Calculated properties

GGA-PBEsol predicts that fluorite-type F<sub>2</sub>Pb has a lowest optical phonon at the zone centre (negative if imaginary) of 109.2 cm⁻¹. PW91 predicts that MgGeN2 (space group R-3m) (-1.5% biaxial strain in the (0001) plane) has a mean electron mass of 0.40 electron masses. vdW-DF-cx gives tetragonal ordered In<sub>0.5</sub>Al<sub>0.5</sub>Sb (space group P-4m2) a hole mass (harmonic mean over directions) of 0.074 m_e. PBEsol on HSE06 bands with spin–orbit coupling predicts that antifluorite Mg<sub>2</sub>Si (+2% uniaxial strain along [111]) has an electron mobility at 300 K (mean over directions) of 439.0 cm²/(V s), an electron mobility at 300 K (along the stress) of 617.3 cm²/(V s), an electron mobility at 300 K (across the stress, on average) of 349.8 cm²/(V s), a hole mobility at 300 K (mean over directions) of 184.8 cm²/(V s), a hole mobility at 300 K (along the stress) of 67.79 cm²/(V s) and a hole mobility at 300 K (across the stress, on average) of 243.4 cm²/(V s). Experimentally, unstrained Mg2Si (Fm-3m) has an electron mobility of 405 cm²/(V s) (300 K, Hall mobility) and a hole mobility of 65 cm²/(V s) (300 K, Hall mobility). PET-OMAD-S (machine-learned potential) predicts that tetragonal GaN<sub>2</sub>Y (space group P-4m2) (-3% biaxial strain in the (001) plane) has a volume of 14.1 Å³ per atom. GGA-PBEsol gives AlAs (at 1 GPa) a mean lattice thermal conductivity at 300 K of 74.22 W/(m K) and a mean lattice thermal conductivity at 300 K with a single isotope of each element of 74.22 W/(m K). Experiment gives AlAs (zincblende, F-43m) at ambient pressure a thermal conductivity of 0.8 W/(cm K). HSEsol gives zinc-blende HgTe (on the lattice of CdTe) a calculated band gap of 0.00 eV. In experiments on unstrained HgTe (zincblende, F-43m), the band gap is 0.0 eV (298 K, zero-gap, direct). PBE+D3 predicts that B6O (space group R-3m) (-3% biaxial strain in the (0001) plane) (remark: doubtful) has a hole mass (harmonic mean over directions) of 0.572 m_e.